* iridarsenite (iridium diarsenide): RPBE V/N 18.3 Å³/atom; vs experiment: volume 17.34 Å³/atom (diffraction)
* monteponite (cadmium oxide): PET-OMat, harmonic, on a structure that the potential relaxed and DFT didn't TO phonon frequency at Γ 231 cm-1; vs experiment: zone-centre TO phonon 270 cm⁻¹ (cubic)
* pyrochlore yttrium dititanate (Fd-3m, No. 227), using the r²SCAN-relaxed structure: CAM-B3LYP calculated lowest direct bandgap 7.57 eV
* C14 TiCr2: optB88-vdW spin moment of titanium 0.00 μ_B, spin moment of chromium 0.00 μ_B